First-principles data

crystal & symmetry & case & measured & method & remark & ionization energy [eV] \\
\hline
Ge2CO2 & I-4m2 & sheet, 5 layers & - & HSE06@PBE & - & 8.46 \\
Mg$_2$ZnCl$_6$ & - & S$_{\mathrm{Cl}}$ defect (next to 1 Mg and 2 Zn) in a sheet, substituted fraction x = 1/18 & - & HSE06@PBE & doubtful & 8.29 \\
(10-10)-oriented wurtzite MgO surface & - & 11.5 Å thin film & MgO (Fm-3m): ionisation energy 6.7 eV (MIES) & DFT (LDA) & - & 5.51 \\
low cristobalite (SiO$_2$) & - & (001)-oriented surface, 12.4 Å thin film & SiO2 (amorphous): ionisation energy 9.4 eV & DFT (LDA) & - & 8.39 \\
Cu$_2$WP$_2$Cl$_2$ & Fmm2, No. 42 & 2D sheet, layer count 1 & - & PBE+D3(BJ) & doubtful & 4.60 \\
MnTiI$_6$ & R3, No. 146 & 2D sheet, N = 2 layers & - & DFT (LDA) & - & 5.67 \\
WMoTe$_4$ & Cm, No. 8 & 2D sheet, N = 2 layers & - & DFT-HSE06 & doubtful & 5.11 \\
HfO2 & Pca21 & (100) surface, 10.4 Å film & - & DFT-PBEsol & - & 7.20 \\
Tl2O & R-3m & sheet, 3 layers & - & HSE03 & - & 5.00 \\
GeSb$_2$SeTe$_3$ & R3m, No. 160 & 2D sheet, N = 2 layers & - & r²SCAN+rVV10 & doubtful: the k-points may have missed a band edge, or a crossing of bands & 5.23 \\
C & Fd-3m & (111) surface, 8.2 Å film, hydrogen-capped & - & DFT-HSE06 & - & 4.31 \\
InGa3As4 & Cm & (010) surface, 6.2 Å film & - & DFT-PBE & - & 5.26 \\
(11-20)-oriented CdZnTe$_2$ surface & P3m1, No. 156 & 4.4 Å thin film & - & PBE+D4 & - & 5.60 \\
Cs3HBr2 & P-6m2 & (11-20) surface, 9.8 Å film & - & HSE06@PBE & - & 4.52 \\
(11-20)-oriented MgScGaO$_4$ surface & R3m, No. 160 & 4.9 Å thin film & - & DFT-PBEsol & - & 5.62 \\
(10-10)-oriented 2H-SiC surface & P6$_3$mc, No. 186 & slab thickness 8.0 Å, H-passivated & - & DFT-PBE & - & 4.98 \\
(11-20)-oriented CdZnS$_2$ surface & P3m1, No. 156 & 3.9 Å thin film & - & PBE0@PBE & - & 7.40 \\
KO4Cl & Pnma & (001) surface, 7.3 Å film & - & DFT-PBE & - & 7.29 \\
Cd4ZnTe5 & Imm2 & (100) surface, 9.2 Å film & - & DFT-PBEsol & - & 5.30 \\
WSSe & R3m, No. 160 & 2D sheet, layer count 1 & - & PBE+D3(BJ) & doubtful & 5.02 \\
(111)-oriented fluorite CdF$_2$ surface & - & 19.0 Å thin film & CdF2 (Fm-3m): ionisation energy 11.7 eV (photoemission threshold, UPS) & DFT-r2SCAN & - & 8.59 \\
(10-10)-oriented Ge$_3$Si surface & P6$_3$mc, No. 186 & slab thickness 6.8 Å, H-passivated & - & HSE06@PBE & - & 4.91 \\
rock-salt YN & Fm-3m & (001) surface, 7.3 Å film & - & BLYP & - & 2.55 \\
Hf$_4$S$_4$TeSe$_3$ & - & 2D sheet & - & DFT-r2SCAN & - & 5.76 \\
rhombohedral GeSe & R3m & sheet, 2 layers & GeSe (orthorhombic (GeS-type, Pnma)): ionisation energy 5.47 eV (photoemission) & rev-vdW-DF2 & doubtful & 4.65 \\
(11-20)-oriented Mg$_2$SSe surface & P3m1, No. 156 & 10.4 Å thin film & - & DFT-PBE & - & 6.29 \\
(100)-oriented LaBiAl$_2$O$_6$ surface & I-42m, No. 121 & 10.7 Å thin film & - & DFT-PBEsol & - & 6.16 \\
coccinite (HgI$_2$) & - & 2D sheet, N = 2 layers & - & DFT (LDA) & - & 5.85 \\
(10-10)-oriented Rb$_2$SnF$_6$ surface & P-3m1, No. 164 & 16.1 Å thin film & - & DFT-PBEsol & - & 7.14 \\
(100)-oriented t-ZrO$_2$ surface & - & 12.7 Å thin film & - & DFT-HSE06 & - & 6.57 \\
(10-10)-oriented wurtzite GaN surface & - & 5.5 Å thin film & GaN (P63mc): ionisation energy 7.5 eV (p-type; sum of electron affinity and band gap) & HSE06@PBE & - & 6.60 \\
Al$_4$InGaTe$_3$Se$_3$ & - & 2D sheet & - & DFT (LDA) & - & 5.74 \\